tetragonal Sn₂PbSi in P-4m2, tetragonal by DFT (PBEsol) (remark: without LO-TO splitting) -> highest zone-center phonon frequency 302 cm-1
hexagonal boron nitride, -2.4% strain applied along the [11-20] axis by revPBE -> mean electron effective mass 0.52 m_e
monoclinic MoReS₄ in Pm, monoclinic, -0.5% strain applied along the [100] axis by r2SCAN+D3(BJ) -> lattice constant a 5.496 Å, lattice constant b 3.154 Å, lattice constant c 6.388 Å, density 6.425 g/cm³, mean distance to the nearest neighbour 2.380 Å, shortest distance from S to its first shell of neighbours 2.360 Å
monoclinic Ge₃Si₅ in Cm, monoclinic, under an applied pressure of 8 GPa by DFT-LDA -> volume 19.1 Å³/atom
GdPtHgMg in F-43m, at 4.5 GPa by PBEsol+U -> calculated band gap 0.00 eV
tetragonal Co₈Sb₃As in P4mm, tetragonal by DFT (PBEsol) -> formation energy 0.01 eV/atom
NbCoSn half-Heusler, -0.75% equibiaxial strain in (001) by r2SCAN meta-GGA -> volume 17.2 Å³/atom; vs experimental value: unstrained NbCoSn (F-43m): volume = 17.57 Å³/atom (diffraction)
rhombohedral YbZnS₂ in R-3m, rhombohedral by DFT (PBE) -> lattice constant a 3.831 Å, lattice constant c 18.34 Å, density 6.468 g/cm³, mean distance to the nearest neighbour 2.648 Å, shortest distance from Zn to its first shell of neighbours 2.604 Å, longest distance from Zn to its first shell of neighbours 2.604 Å
beta-lithium gallate, +0.5% equibiaxial strain in (010) by mBJ -> mean electron effective mass 0.52 m_e
rhombohedral Zr₂Rh₄AlSb in R-3m, rhombohedral, -1% equibiaxial strain in (0001) by DFT (PBEsol) -> density of states within about 0.2 eV of the Fermi level 0.384 states/eV per atom, energy relative to the unstrained cell 2.750 meV/atom, mean in-plane stress, positive in tension -2.780 GPa
hexagonal Mn₃Ge in P6₃/mmc, hexagonal, +3.6% equibiaxial strain in (10-10) by PET-OMat-S (machine-learned potential) -> volume 12.4 Å³/atom
tetragonal PbSi₄C₃Ge₂ in I-4m2, tetragonal by GFN1-xTB (tight binding) -> lowest optical phonon at the zone centre (negative if imaginary) 73.80 cm⁻¹
rhombohedral NbSi₄CGe₄ in R3m, rhombohedral by DFT (PBEsol) -> density of states within about 0.2 eV of the Fermi level 0.442 states/eV per atom
rhombohedral In₅GaAlN₇ in R3m, rhombohedral, -2.4% equibiaxial strain in (0001) by MACE-MPA-0 (machine-learned potential) -> volume 14.2 Å³/atom
rutile zinc fluoride in P4₂/mnm, tetragonal by PET-OMat-S+D3(BJ) (machine-learned potential) (remark: without LO-TO splitting) -> highest zone-center phonon frequency 502 cm-1; vs experimental value: highest zone-centre phonon = 522 cm⁻¹ (rutile, single crystal, B2g, Raman)
orthorhombic RuCo₂Si₆ in Immm, orthorhombic by DFT (PBEsol) -> volume 13.2 Å³/atom